DFT results

crystal & space group & case & functional & remark & result & measured \\
\hline
sanmartinite (zinc tungstate) & - & -1% biaxial strain in the (100) plane & PET-OMat-S+D3(BJ) (machine-learned potential) & - & energy relative to the unstrained cell 1.649 meV/atom; mean in-plane stress, positive in tension -2.368 GPa & - \\
V$_3$Sn & P6$_3$/mmc & on the lattice of Mn3Sn & DFT (PBE) & - & density of states within about 0.2 eV of the Fermi level 1.273 states/eV per atom & - \\
HgZn2Sn & F-43m & - & DFT (PBEsol) & - & volume 20 Å³ per atom & - \\
ordered Ge$_{0.5}$Sn$_{0.5}$Se & Pma2 & - & HSE06@PBE & - & calculated smallest direct gap 0.793 eV & - \\
HfMn$_6$Sn$_6$ & P6/mmm & spins alternating (10-11) planes & DFT (PBE) & - & magnetic moment 0.0 μB per atom & - \\
ordered GeSe$_{0.5}$Te$_{0.5}$ & R$\bar{3}$m & - & LAK & - & calculated band gap 0.0 eV & - \\
ordered Sn$_{0.125}$Ge$_{0.25}$Si$_{0.625}$ & P3m1 & at 6 GPa & DFT (r2SCAN) & - & density of states within about 0.2 eV of the Fermi level 0.108 states/eV per atom & - \\
SnSi$_3$C$_2$Ge$_2$ & Cm & +1% biaxial strain in the (001) plane & DFT (PBE) & - & density of states within about 0.2 eV of the Fermi level 0.060 states/eV per atom; energy relative to the unstrained cell 1.699 meV/atom; mean in-plane stress, positive in tension 1.717 GPa & - \\
Mg3Cd5Te8 & Amm2 & Amm2 order with 38% unlike pairs & PET-MAD-S 1.6+D3(BJ) (machine-learned potential) & - & energy relative to the Amm2 order with 54% unlike pairs 1.312 meV/atom & - \\
GeSSe & - & freestanding sheet, on the lattice of HfSSe & DFT (PBEsol) & doubtful & ionization energy 6.5 eV & - \\
ordered In$_{0.5}$Ga$_{0.5}$N & P$\bar{4}$m2 & +1% biaxial strain in the (001) plane, other dimensions held & HSE06@PBE & - & calculated smallest direct gap 1.252 eV & In0.5Ga0.5N (alloy, wurtzite, P63mc): band gap = 1.75 eV (film, 295 K, optical absorption) \\
ordered Ta$_{0.5}$Nb$_{0.5}$ & Pm$\bar{3}$m & - & DFT (PBEsol) & - & bulk modulus 198 GPa & - \\
Hf$_2$ZrSe$_3$Te$_3$ & P3m1 & +1% biaxial strain in the (0001) plane & PBE+D3(BJ) & - & strain normal to the (0001) plane -0.420 % & - \\
SbNb$_2$AsO$_{10}$ & Pm & - & DFT (r2SCAN) & - & shortest distance from As to its first shell of neighbours 1.714 Å; longest distance from As to its first shell of neighbours 2.038 Å & - \\
PtAu & P$\bar{6}$m2 & - & DFT (r2SCAN) & - & density 19.81 g/cm³; mean distance to the nearest neighbour 2.803 Å; lattice constant a 2.803 Å; lattice constant c 4.829 Å; shortest distance from Au to another atom 2.803 Å & - \\
WMoCuAl5 & P4/mmm & -1.5% biaxial strain in the (110) plane & DFT (PBE) & - & strain normal to the (110) plane 0.465 % & - \\